Computed values

compound & space group & case & experiment & theory & remark & result \\
\hline
CBr3F & Pnma, #62 & at 3 GPa & - & r2SCAN+D3(BJ) & - & volume 21.8 Å^3/atom \\
MgSn5S6 & C2/m, #12 & - & - & GGA-PBEsol & - & volume 22.9 Å^3/atom \\
Ti3Nb & Pmmn, #59 & +2.25% shear strain between [100] and [010] & - & r²SCAN & - & average DOS within approximately ±0.2 eV of the Fermi level 1.189 states/eV per atom; strain energy E_s 1.056 meV/atom; shearing stress 0.831 GPa \\
Co5Fe3 & Cmmm, #65 & - & - & MACE-MPA-0 (machine-learned potential) & - & E_f -0.02 eV/atom \\
Ga4In3P5As2 & R3m & -1.5% biaxial strain in the (0001) plane & - & r²SCAN & - & strain energy E_s 5.248 meV/atom; mean in-plane normal stress in the tension-positive convention -2.454 GPa \\
CaSnTe2 & P4/mmm, #123 & - & - & HSE & - & E_f -1.05 eV/atom \\
HfSn4S4Se6 & P3m1, #156 & - & - & LDA & - & calculated minimum vertical band gap 0.769 eV \\
LuFeNO & P4/mmm, #123 & - & - & GGA-PBEsol & - & bulk modulus 174 GPa \\
BaLuTe2F & P4/mmm & - & - & HSE & - & bulk modulus 49 GPa \\
LaNiO2 & P4/mmm, #123 & at 15 GPa & - & LAK & - & average DOS within approximately ±0.2 eV of the Fermi level 0.120 states/eV per atom; electron spin polarization in an energy window around E_F 57.14 %; maximum local spin moment 0.972 μB \\
C2H6O6 & P21/c, #14 & at 6 GPa & C2H6O6 (P21/c): a = 6.121, c = 11.89 Å (298 K, powder X-ray diffraction, on the paper's own axes) & HSE06+D3 & doubtful: two programs disagree under rVV10 & lattice parameter a 5.782 Å \\
CaPtN & P42/mmc & - & - & r²SCAN & - & calculated band-gap energy 0.00 eV \\
GaGeBi2 & Fm-3m, #225 & - & - & HSE & - & volume 25.4 Å^3/atom \\
Y3InN & Pm-3m, #221 & - & - & SevenNet-l3i5 (machine-learned potential) & - & min. optical phonon freq. at Γ (imag. as negative) 90.93 cm^-1 \\
Ba2WO5 & Pnma & - & - & GGA-PBEsol & doubtful & electron band mass 1.17 m0 \\
SmAuO3 & Pm-3m, #221 & - & - & PET-OMat-S (machine-learned potential) & - & bulk modulus 144 GPa \\
PbGe2Br6 & C2/m, #12 & - & - & SevenNet-l3i5 (machine-learned potential) & without LO-TO splitting & highest-frequency Γ mode without LO–TO splitting 213 cm^-1 \\
Fe3As & Pm-3n, #223 & - & - & HISS & - & net magnetization 2.24 μ_B/atom \\
Sr3NbN3 & Cmcm, #63 & - & - & HSE & - & electron band mass 0.74 m0 \\
Mn3Si2Te6 & P-31c, #163 & at 6 GPa & - & LDA & not the ground state & net magnetization 0.79 μ_B/atom \\
Co5In2Ni & R3m, #160 & - & - & WC & doubtful: the average over energy may be far from the value at the Fermi level itself, and can even change the other way & average DOS within approximately ±0.2 eV of the Fermi level 1.077 states/eV per atom \\
NiCu & Pm-3m, #221 & - & - & revTPSS & - & net magnetization 0.10 μ_B/atom \\
CdMn2GeO6 & R3, #146 & - & - & PET-OMat-S (machine-learned potential) & - & min. optical phonon freq. at Γ (imag. as negative) 113.2 cm^-1 \\
Mg2AlBiO6 & R3, #146 & +0.8% biaxial strain in the (0001) plane & - & r²SCAN & - & electron band mass 0.43 m0 \\
Ba3As2S8 & P-3m1, #164 & +1.5% biaxial strain in the (0001) plane, other dimensions held & - & mBJ & - & energy at which optical absorption first reaches 10 per micrometre 3.703 eV; R(589 nm) 15.48 %; n(589 nm) 2.297; 589 nm extinction coefficient 0.000; n(193 nm) 2.526; 193 nm extinction coefficient 1.634 \\
C6Cl6 & P21/c, #14 & +1% biaxial strain in the (100) plane, other dimensions held & - & HSE06+D3 & - & calculated minimum vertical band gap 4.664 eV; strain energy E_s -0.040 meV/atom; mean in-plane normal stress in the tension-positive convention 0.117 GPa \\
MgIn2Se2S2 & C2 & - & - & r²SCAN & doubtful & directional harmonic mean hole mass ⟨1/m_h*⟩⁻¹ 0.536 m0 \\
Co2InAg3Cu4 & Amm2, #38 & - & - & WC & - & average DOS within approximately ±0.2 eV of the Fermi level 0.787 states/eV per atom; electron spin polarization in an energy window around E_F -56.15 %; maximum local spin moment 1.566 μB \\
ordered Ga4.5In1.5N & P-3m1, #164 & - & - & r²SCAN & - & E_f 0.19 eV/atom \\
Fe5Pt4Ni4 & I4/m & - & - & MACE-MPA-0 (machine-learned potential) & - & volume 13.0 Å^3/atom \\
CdSr2PtO5 & Immm, #71 & - & - & vdW-DF2 & - & average DOS within approximately ±0.2 eV of the Fermi level 0.254 states/eV per atom \\
Ge2AlTaO6 & R-3, #148 & - & - & HSE & - & calculated band-gap energy 2.98 eV \\